GAM run on ZnB2SiO6 in R-3 finished: volume per atom = 8.6 Å^3/atom
r²SCAN+SOC run on intermetallic Nb6AgHg3 in Amm2 finished: volume per atom = 18.7 Å^3/atom
PBEsol run on niobium dioxide in I41/amd finished: volume per atom = 11.6 Å^3/atom; vs expt.: NbO2 (I41/a): volume = 11.59 Å³/atom (diffraction)
HSE06 run on intermetallic CaZn in Pm-3m finished: volume per atom = 25.4 Å^3/atom
PBEsol run on ReSTe in F-43m, under biaxial strain of +3% in the (111) plane finished: volume per atom = 21.9 Å^3/atom; vs expt.: unstrained ReSTe (F-43m): volume = 21.11 Å³/atom (296 K, diffraction)
PBEsol run on barium platinum arsenide BaPt2As in I-42d finished: volume per atom = 27.0 Å^3/atom
rev-vdW-DF2 run on Ga5N4Sb in R3m finished: volume per atom = 14.7 Å^3/atom
PBEsol run on Ti4VIn3 in I4/mmm finished: volume per atom = 17.4 Å^3/atom
EAM (force field) run on intermetallic Ta2W3Mo2 in R-3m, under biaxial strain of +2% in the (0001) plane finished: volume per atom = 16.8 Å^3/atom
r²SCAN run on indium gallium aluminum arsenide InGa2AlAs4 in I-4 finished: volume per atom = 24.1 Å^3/atom
HSE06 run on Sb4N6Se in Pnnm finished: volume per atom = 21.6 Å^3/atom
MS2 run on strontium ruthenium germanide SrRu2Ge2 in I4/mmm finished: volume per atom = 19.0 Å^3/atom